Within r2SCAN+D4, YCd4O(BO3)3 in Cm, #8 is found to have a cell parameter a of 7.903 Å, a lattice constant b of 15.676 Å, a lattice parameter c of 3.480 Å and an angle between the a and c axes of 99.91 °.

Re2P in Pnma, #62 was studied in PBE0, where its cell parameter a equals 5.503 Å, its lattice constant b equals 2.928 Å and its lattice parameter c equals 10.018 Å. Measurements on it find a = 5.54, b = 2.939, c = 10.04 Å (diffraction, on the paper's own axes).

Cs2Hg3I8 in Cm, #8 was studied in B3LYP (remark: it relaxed far from the starting structure), where its cell parameter a equals 7.887 Å, its lattice constant b equals 23.378 Å, its lattice parameter c equals 8.893 Å and its angle between the a and c axes equals 110.68 °.

Within r2SCAN, antifluorite Mg2Pb is found to have a cell parameter a of 6.833 Å. In the lab, it shows a = 6.799 Å (antifluorite).

full-Heusler Ru2TiGe was studied in r2SCAN+D4, where its cell parameter a equals 6.027 Å. When Ru2TiGe (Fm-3m) is measured, a = 6.034 Å (polycrystal, 300 K, powder X-ray diffraction).

Within revPBE, ThOSe in P4/nmm, #129 is found to have a cell parameter a of 4.054 Å and a lattice parameter c of 7.156 Å. Experimentally, it has a = 4.038, c = 7.019 Å (PbFCl type, X-ray diffraction).

Within r2SCAN, inverse spinel CoGa2O4 in Imma, #74 is found to have a cell parameter a of 5.783 Å, a lattice constant b of 5.934 Å and a lattice parameter c of 8.371 Å.

xenotime ErPO4 was studied in vdW-DF3-opt2, where its cell parameter a equals 6.840 Å and its lattice parameter c equals 5.998 Å. Experimentally, ErPO4 (I41/amd) has a = 6.863, c = 6.007 Å (zircon).

KClO4 in Pnma was studied in revPBE, where its cell parameter a equals 9.626 Å, its lattice constant b equals 5.954 Å and its lattice parameter c equals 7.737 Å. Measurements on it find a = 8.768, b = 5.624, c = 7.204 Å (120 K, diffraction, on the paper's own axes).

Within r2SCAN0, CeB6 in Pm-3m, #221 is found to have a cell parameter a of 4.125 Å. In the lab, CeB6 (Pm-3m) shows a = 4.129 Å (cubic).

EuB6 in Pm-3m was studied in r2SCAN+D4, where its cell parameter a equals 4.140 Å. When it is measured, a = 4.17 Å (cubic).

LaCuOSe in P4/nmm, #129 was studied in optB86b-vdW, where its cell parameter a equals 4.052 Å and its lattice parameter c equals 8.696 Å. As measured, LaCuOSe (P4/nmm) has a = 4.067, c = 8.797 Å (diffraction).

Heusler Ni2NbAl was studied in revPBE+D3, where its cell parameter a equals 5.894 Å. In experiments on Ni2NbAl (Fm-3m), a = 5.97 Å.

Ba2GdInSe5 in Cmc21 was studied in r2SCANh, where its cell parameter a equals 4.300 Å, its lattice constant b equals 19.050 Å and its lattice parameter c equals 13.433 Å. Experiment gives Ba2GdInSe5 (Cmc21) a = 4.269, b = 18.79, c = 13.269 Å (153 K, diffraction, on the paper's own axes).

wolframite NiWO4 was studied in vdW-DF3-opt2, where its cell parameter a equals 4.548 Å, its lattice constant b equals 5.657 Å, its lattice parameter c equals 4.920 Å and its angle between the a and c axes equals 89.88 °. When it is measured, a = 4.599, b = 5.664, c = 4.91 Å (powder X-ray diffraction, on the paper's own axes).

sphene (CaTiSiO5) in C2/c, #15 was studied in vdW-DF2, where its cell parameter a equals 6.707 Å, its lattice constant b equals 8.871 Å, its lattice parameter c equals 7.176 Å and its angle between the a and c axes equals 114.03 °.